Simulation summary

compound & space group & experiment & method & result \\
\hline
Cs3ErS3 & C2/m & - & full matrix elements in PBEsol, on HSE06's bands & hole mobility calculated with full matrix elements 0.7 cm² V⁻¹ s⁻¹ \\
Tb4Zn3Al & Im-3m & - & DFT (r2SCAN) & theoretical density 7.77 g/cm^3; signed distance to the hull of all other phases (positive above) 10 meV per atom; density of states at the Fermi level 0.98 per eV per atom \\
Ba$_8$Bi$_4$O$_3$ & C2, no. 5 & - & r²SCAN+rVV10 & total magnetic moment per atom 0.00 Bohr magnetons per atom \\
CdPdSm & P$\bar{6}$2m, no. 189 & - & DFT (r2SCAN) & minimum over directions of the phonon-limited resistivity ρ at 300 K (r2SCAN, with SOC correction if any) 34.92 μΩ cm \\
zircon-type dysprosium vanadate & - & bulk modulus 140 GPa (from the elastic constants) & r²SCAN+rVV10 & compression modulus 151 GPa \\
Pt$_2$Te$_3$ & R$\bar{3}$m, no. 166 & - & r²SCAN, from the Fermi surface & average unscreened plasma frequency 3.67 eV \\
GaNaO$_4$Pt & Imma, no. 74 & - & DFT (r2SCAN) & modulus of elasticity in shear 53 GPa; Young's modulus of elasticity 142 GPa \\
AlAsGaP & R3m, no. 160 & - & HSE06+D3 & calculated E$_{gap}$ 2.05 eV \\